Computed values

* ordered Hg0.25Zn0.75S0.75Se0.25 (space group P3m1): r2SCAN cell volume per atom 21.8 Å³/atom
* ordered In0.6Al0.4Sb (space group I-4m2): AM05 cell volume per atom 33.0 Å³/atom
* In2AlPSb2 (space group I-4m2): PET-MAD-S 1.6 (machine-learned potential) cell volume per atom 29.9 Å³/atom
* Cd2ZnS2Se (space group P3m1): LDA cell volume per atom 22.9 Å³/atom
* GaAlN2 (space group P3m1): revPBE cell volume per atom 11.3 Å³/atom
* AlB7As8 (space group Pmm2): r2SCAN+D3(BJ) cell volume per atom 19.2 Å³/atom
* AlB2-type TaB2, +1.5% (0001) biaxial strain: PBE cell volume per atom 9.4 Å³/atom [experiment: unstrained TaB2 (P6/mmm): volume = 8.81 Å³/atom (diffraction)]
* ZnSc2Se2Te2 (space group C2): PBEsol cell volume per atom 30.1 Å³/atom